Computed values

Within rev-vdW-DF2, selenium-site antimony (SbSe) (next to 3 Mo) in NbMo₃S₄Se₄ [Pmm2, No. 25] (1-in-8 replacement) is found to have a near-Fermi-level density of states (DOS, window half-width ≈ 0.4 eV) of 0.491 states/eV per atom.
The (100) surface of hafnium palladium germanide (Hf₂PdGe₂) [P4/mbm, No. 127] (film thickness 13.1 Å) was studied in mBEEF, where its near-Fermi-level density of states (DOS, window half-width ≈ 0.2 eV) equals 0.510 states/eV per atom.
The (010) surface of Cu₂GeSe₃ [Cmc2₁, No. 36] (film thickness 10.1 Å) was studied in HISS (remark: doubtful: it includes the strain energy of another functional's geometry), where its surface energy equals 0.28 J/m².
Y₂PtZn₅ intermetallic [P2₁/m, No. 11] was studied in SOGGA11, where its near-Fermi-level density of states (DOS, window half-width ≈ 0.4 eV) equals 0.494 states/eV per atom.
Within r2SCAN+SOC, Au₂Cu₃InSn₆ intermetallic [R3̄, No. 148] (remark: doubtful: it includes the strain energy of another functional's geometry) is found to have a heat of formation of -0.02 eV atom⁻¹.
The (101) surface of TaRh intermetallic [P4/mmm, No. 123] (film thickness 4.6 Å) was studied in r2SCAN+SOC, where its work function Φ equals 4.66 eV.
barium cadmium bismuth fluoride (BaCdBiF) [P4/nmm, No. 129] was studied in SevenNet-l3i5+D3(BJ) (machine-learned potential), where its atomic volume equals 26.9 Å^3/atom.
A slab cut parallel to the (100) plane of Ba₃Al₂GeSi (~11 Å thick, indexed on the ordered crystal's axes, outermost Al replaced by Mg) was studied in r2SCAN, where its work function Φ equals 2.90 eV.
Within r2SCAN+rVV10, hafnium-site titanium (TiHf) in HfPtNiZn intermetallic [F4̄3m, No. 216] (25% Ti substitution) is found to have a near-Fermi-level density of states (DOS, window half-width ≈ 0.4 eV) of 0.579 states/eV per atom.
Within PBEsol, the (112̄0) surface of Mn₂Fe₂Co intermetallic [R3m, No. 160] (film thickness 7.3 Å) (remark: doubtful) is found to have a calculated band-gap energy of 0.00 eV.
Within HSE06, titanium vanadium oxide (TiVO₄) [P2₁/m, No. 11] is found to have a calculated band-gap energy of 2.74 eV.
Within PET-OMat-S (machine-learned potential), silicon-site boron (BSi) (site 6 of 6) in Si₂CGe [Pmm2, No. 25] (1-in-24 replacement) is found to have a ΔE_sub of -0.73 eV.
Within r2SCAN, Ni₄Cu intermetallic [I4/mmm, No. 139] is found to have a near-Fermi-level density of states (DOS, window half-width ≈ 0.4 eV) of 1.074 states/eV per atom, an electron spin polarization in an energy window around EF of -71.84 %, a G_Hill of 93.79 GPa, an aggregate Young's modulus Y (VRH) of 244.2 GPa, a highest spin moment of any atom of 0.814 Bohr magnetons and a Poisson's ratio from the Hill-averaged bulk and shear moduli of 0.302.
vanadium nitride (V₈N) [P4₂/mnm, No. 136] was studied in PBEsol+DMFT, where its maximum long-time d-shell magnetic moment in the paramagnetic phase equals 0.234 Bohr magnetons, its maximum equal-time d-shell moment equals 1.908 Bohr magnetons and its quasiparticle mass renormalisation equals 1.343.
Within r2SCAN, the (100) surface of Ag2HgGeSe4 [I-42m] (14.7 Å film) is found to have a surface energy of 0.40 J/m².
ordered Cd₀.₈Zn₀.₂S₀.₆Se₀.₄ [Cm, No. 8] was studied in PET-OMAD-S (machine-learned potential), where its atomic volume equals 24.8 Å^3/atom.
As measured, undoped ZnGeP2 (I-42d) has a band gap of 2.0 eV (single crystal, absorption edge and electroreflectance). Within r2SCAN, phosphorus-site tellurium (TeP) in chalcopyrite ZnGeP₂ (1-in-16 replacement) is found to have a calculated largest Eg near the Fermi energy of 1.284 eV and a calculated energy gap between occupied and unoccupied states of 0.000 eV.
A neutral hafnium vacancy (VHf) (site 2 of 3) in ordered Hf₂.₅Zr₀.₅CN₂ [P3̄m1, No. 164] (relative to the pure elements, supercell of 36 atoms) was studied in PBEsol, where its E_f equals 2.56 eV.
The (112̄0) surface of vanadium hafnium niobium carbide (VHfNbC₃) [P3m1, No. 156] (film thickness 7.8 Å) was studied in PBEsol, where its surface energy equals 3.44 J/m².
In the lab, undoped K2Cu2GeS4 (monoclinic) shows a band gap of 2.3 eV (single crystal). Within HSE06, germanium-site aluminum (AlGe) in K₂Cu₂GeS₄ [P2/c, No. 13] (1-in-4 replacement) is found to have a calculated largest Eg near the Fermi energy of 2.394 eV, a calculated energy gap between occupied and unoccupied states of 0.083 eV, a cell spin magnetic moment of 1 Bohr magnetons and a highest spin moment of any atom of 0.126 Bohr magnetons.
Tungsten-site tantalum (TaW) (next to 6 Se) in a sheet of ordered W₀.₄Mo₀.₆S₀.₄Se₁.₆ (25% Ta substitution) was studied in HSE06, where its calculated largest Eg near the Fermi energy equals 1.817 eV and its calculated energy gap between occupied and unoccupied states equals 0.000 eV.
A neutral platinum vacancy (VPt) (site 3 of 4) in ordered Zr₀.₂₅Ti₀.₇₅PtSi [Pm, No. 6] (relative to the pure elements, supercell of 24 atoms) was studied in optB88-vdW (remark: doubtful: it includes the strain energy of another functional's geometry), where its E_f equals 2.62 eV.
Within PBEsol, a (010) film of Sc3Ta2NbC6 (about 14 Å thick ({11-20} on the underlying hexagonal axes), with Y for the outermost Sc) is found to have a near-Fermi-level density of states (DOS, window half-width ≈ 0.2 eV) of 0.215 states/eV per atom.
The (112̄0) surface of Zr₂BTe [P6₃/mmc, No. 194] (film thickness 5.4 Å) was studied in HSE06, where its near-Fermi-level density of states (DOS, window half-width ≈ 0.2 eV) equals 0.323 states/eV per atom.